Calculations on Rb3Cu2AuCl8 (P-3m1) with r2SCAN+rVV10 yield a formation enthalpy of -1.34 eV atom⁻¹.
Calculations on BaSmFe2O5 (P4/mmm) with r2SCAN+U yield a formation enthalpy of -2.58 eV atom⁻¹.
Calculations on SrPtP2 (Cmcm) with r2SCAN yield a formation enthalpy of -1.04 eV atom⁻¹.
With r2SCAN, we obtain for Y2MnScS6 (P21/c) a formation enthalpy of -1.95 eV atom⁻¹.
With r2SCAN+rVV10, we obtain for Rb3Y2PuSe6 (C2/m) a formation enthalpy of -1.97 eV atom⁻¹.
Calculations on Bi3Se4 (Cmmm) with r2SCAN+rVV10 yield a formation enthalpy of -0.33 eV atom⁻¹. In the lab, Bi3Se4 (R-3m) shows a formation enthalpy of -204.5 kJ/mol (powder, 298 K, EMF of concentration cells).
With r2SCAN+rVV10, we obtain for Sr6Si2NBr (Fm-3m) a formation enthalpy of -0.69 eV atom⁻¹.
With r2SCAN+U, we obtain for Sr2NiF6 (P42/mnm) a formation enthalpy of -3.49 eV atom⁻¹.
With r2SCAN+rVV10, we obtain for Ba2ZnP2 (Cmc21) a formation enthalpy of -1.08 eV atom⁻¹.
Calculations on CaFe2Al2C (P4/mmm) with r2SCAN yield a formation enthalpy of -0.06 eV atom⁻¹.
With r2SCAN, we obtain for CaZnOS (Pca21) a formation enthalpy of -2.05 eV atom⁻¹.
Calculations on CaIn2SnTe4 (P2/m) with r2SCAN+rVV10 yield a formation enthalpy of -0.68 eV atom⁻¹.
Calculations on C6H3ClN2O4 (P212121) with r2SCAN+rVV10 yield a formation enthalpy of -0.09 eV atom⁻¹.
With r2SCAN, we obtain for Mg2Ag8In (Imm2) a formation enthalpy of -0.07 eV atom⁻¹.
Calculations on Na3Mn2TaS6 (C2/m) with r2SCAN yield a formation enthalpy of -1.26 eV atom⁻¹.
With r2SCAN, we obtain for SiO2 (P-1) a formation enthalpy of -3.01 eV atom⁻¹. When SiO2 (low-temperature quartz, P3121) is measured, the formation enthalpy is -911.5 kJ/mol, or -3.149 eV/atom (298 K).
Calculations on Na2UGeO6 (P42/m) with r2SCAN yield a formation enthalpy of -2.54 eV atom⁻¹.
Calculations on Na4Y3ScTe8 (R-3m) with r2SCAN+rVV10 yield a formation enthalpy of -1.53 eV atom⁻¹.
Calculations on Ba3PdIn3 (C2/m) with r2SCAN yield a formation enthalpy of -0.58 eV atom⁻¹.
Calculations on NbIr8 (I4/mmm) with r2SCAN yield a formation enthalpy of -0.25 eV atom⁻¹.
Calculations on DyAl3 (R-3m) with r2SCAN yield a formation enthalpy of -0.47 eV atom⁻¹.
With r2SCAN, we obtain for R-phase TiNi (P-3) a formation enthalpy of -0.37 eV atom⁻¹. Experimentally, TiNi (phase not stated) has a formation enthalpy of -67.8 kJ/mol.
With r2SCAN+U, we obtain for MgCrP2O7 (P-1) a formation enthalpy of -2.61 eV atom⁻¹.
Calculations on K2CdBiH (P21/m) with r2SCAN+rVV10 yield a formation enthalpy of -0.38 eV atom⁻¹.
With r2SCAN+rVV10, we obtain for LaSbS (P4/nmm) a formation enthalpy of -1.85 eV atom⁻¹.
With r2SCAN, we obtain for Sc2Co3Si (R-3m) a formation enthalpy of -0.49 eV atom⁻¹.
Calculations on Ni3Ti3Te2O16 (Cm) with r2SCAN+U yield a formation enthalpy of -1.84 eV atom⁻¹.
With r2SCAN+rVV10, we obtain for Ba4NiRh2Zn (P-6m2) a formation enthalpy of -0.23 eV atom⁻¹.
Calculations on HfRuPtGa (I-4m2) with r2SCAN yield a formation enthalpy of -0.83 eV atom⁻¹.
Calculations on Ba3AgI2 (C2/m) with r2SCAN+rVV10 yield a formation enthalpy of -1.12 eV atom⁻¹.
Calculations on BaLaMg17 (R3m) with r2SCAN yield a formation enthalpy of -0.08 eV atom⁻¹.
With r2SCAN, we obtain for HfRhIrIn (I-4m2) a formation enthalpy of -0.83 eV atom⁻¹.